Simulation summary

## SrSO4 (P21/m)
PBE results
density: 3.48 g/cm³
energy above competing phases: 39 meV/atom
cohesive energy: 5.04 eV/atom
expt.: SrSO4 (celestine, Pnma): density 3.91 g/cm³

## Fe2NiGa (F-43m), double counting: fixed, kelvin: 600
PBEsol+DMFT at 600 K with a fixed double counting results
magnetic ions' share of the states at the poorer edge of the gap by DMFT, taken as 0 if there is no gap or a wide band sets it: 0.0 %
mean lasting moment of the Fe atoms by DMFT: 1.9 μB

## KNbOCl4 (C2)
r2SCAN+rVV10 results
volume: 23.6 Å³ per atom

## LiMnTiO4 (C2/c)
PBE results
density: 3.85 g/cm³
energy above competing phases: 23 meV/atom
cohesive energy: 5.69 eV/atom

## Sr3Cr2O8 (C2)
r2SCAN+U results
volume: 13.8 Å³ per atom
expt.: Sr3Cr2O8 (R-3m): volume 13.89 Å³/atom (diffraction)

## MgCl2·2H2O (C2/m)
rev-vdW-DF2 results
computed band gap: 5.28 eV

## Cr3Fe5Ge3 (P3m1)
PBE results
largest atomic moment: 1.72 μB
magnetisation: 0.10 T
size of the spin polarisation at Fermi level: 16 %

## Na3Mn4Sb4 (I4mm)
r2SCAN results
volume: 26.3 Å³ per atom

## mixed-valence perovskite CsAuCl3
r2SCAN results
magnetic moment: 0.00 μB per atom

## MnTi3N4 (R-3m)
r2SCAN results
largest atomic moment: 3.89 μB
magnetisation: 0.00 T
size of the spin polarisation at Fermi level: 0.0 %
lead of parallel spins over the best other order: -32 meV per magnetic atom

## BaPbBr4 (I41/amd)
HSE06 results
computed band gap: 4.24 eV

## CsRbCuP (P21/m)
r2SCAN results
computed band gap: 1.01 eV